According to r2SCAN, Mg3ScN3 (P63/mmc) has a heat of formation of -1.2 eV atom⁻¹. At the r²SCAN+DMFT at 600 K with a fixed double counting level, Mo4Nb2W3 (P-3m1) shows a magnetic-ion character at the poorer band edge in DMFT, set to 0 if gapless or if a wide band determines the gap of 0.00 %. At the r2SCAN level, La2TiO5 (Pnma) shows a heat of formation of -3.7 eV atom⁻¹. According to r²SCAN+U, zircon-type CrGdO4 has a bulk modulus of 133 GPa. According to HSE06, BaMn2As2 (I4/mmm) has a calculated electronic band gap of 1.1 eV. When it is measured, the band gap is 0.86 eV (single crystal, infrared transmission). According to r²SCAN+rVV10, IrO5Ru (Pmn21) has a heat of formation of -0.9 eV atom⁻¹. According to r2SCAN, B4Cr5 (P4/m) has a heat of formation of -0.1 eV atom⁻¹. According to r²SCAN+U, O7Ti2V2 (C2/m) has a V/N of 12 Å^3/atom. According to r2SCAN, the (0001) surface of MgB3N3Se (P-3) has an ionization energy of 6.1 eV. According to r2SCAN, Sr2Ga2Te5 (R-3m) has a calculated electronic band gap of 0.0 eV. At the r²SCAN+DMFT at 600 K with a fixed double counting level, Mo8N12Ni3 (R-3) shows a magnetic-ion character at the poorer band edge in DMFT, set to 0 if gapless or if a wide band determines the gap of 0.00 %. At the r2SCAN level, AlV (Cmmm) shows a heat of formation of -0.3 eV atom⁻¹.